Simulation summary

formula, symmetry, experimental value, theory, result
Pd3Zr, "I4/mmm, #139", -, EAM (force field), G_VRH 24.08 GPa; Young's modulus (Voigt–Reuss–Hill average) 68.80 GPa; single-crystal elastic constant C11 167.2 GPa; single-crystal elastic constant C12 155.6 GPa; single-crystal elastic constant C13 155.1 GPa; single-crystal elastic constant C33 177.6 GPa
BaGa2PtZn, "I-4m2, #119", -, PET-MAD-S 1.6 (machine-learned potential), G_VRH 19.06 GPa; Young's modulus (Voigt–Reuss–Hill average) 50.41 GPa; single-crystal elastic constant C11 109.3 GPa; single-crystal elastic constant C12 21.67 GPa; single-crystal elastic constant C13 38.27 GPa; single-crystal elastic constant C33 44.77 GPa
CdCu2S2Se2Sn, "C2, #5", -, MACE-MPA-0 (machine-learned potential), G_VRH 19.68 GPa; Young's modulus (Voigt–Reuss–Hill average) 52.74 GPa; Poisson's ratio νH in the Hill approximation 0.340; polycrystalline P-wave velocity 3.978 km/s; vt (polycrystal) 1.960 km/s; Debye temperature from elastic constants 228.7 K
BaCaO4Pd, "P2/m, #10", -, LDA, "G_VRH 46.99 GPa; Young's modulus (Voigt–Reuss–Hill average) 122.5 GPa; max. Γ phonon freq. (computed cell) 520.3 cm-1; E_mix (ref. Ba2PdO4 and Ca2PdO4, both Cmmm) -6.215 meV/atom; Poisson's ratio νH in the Hill approximation 0.303; polycrystalline P-wave velocity 5.649 km/s"
HfO4Ti, "P2/c, #13", -, r2SCAN, G_VRH 55.40 GPa; Young's modulus (Voigt–Reuss–Hill average) 152.2 GPa; Poisson's ratio νH in the Hill approximation 0.373; polycrystalline P-wave velocity 6.567 km/s; vt (polycrystal) 2.952 km/s
GeOSc3, "Pm-3m, #221", -, MACE-MPA-0 (machine-learned potential), G_VRH 40.59 GPa; Young's modulus (Voigt–Reuss–Hill average) 105.5 GPa; single-crystal elastic constant C11 138.8 GPa; single-crystal elastic constant C12 62.52 GPa; single-crystal elastic constant C44 42.30 GPa; Poisson's ratio νH in the Hill approximation 0.300
Pd3Si, "Pm-3m, #221", -, MACE-MPA-0 (machine-learned potential), G_VRH 72.62 GPa; Young's modulus (Voigt–Reuss–Hill average) 192.7 GPa; single-crystal elastic constant C11 253.7 GPa; single-crystal elastic constant C12 151.3 GPa; single-crystal elastic constant C44 91.80 GPa; Poisson's ratio νH in the Hill approximation 0.327
D019 Al3Ti, -, "Al3Ti (DO_22, I4/mmm): Young's modulus = 216 GPa (298 K); Al3Ti (tI8, I4/mmm): shear modulus = 93 GPa (polycrystal, average of single-crystal constants); Al3Ti (I4/mmm): Poisson's ratio = 0.196 (ultrasonic pulse echo)", PET-OMAD-S (machine-learned potential), G_VRH 62.06 GPa; Young's modulus (Voigt–Reuss–Hill average) 153.1 GPa; total-energy difference E − E_I4/mmm 61.41 meV/atom; Poisson's ratio νH in the Hill approximation 0.233; polycrystalline P-wave velocity 7.175 km/s; vt (polycrystal) 4.231 km/s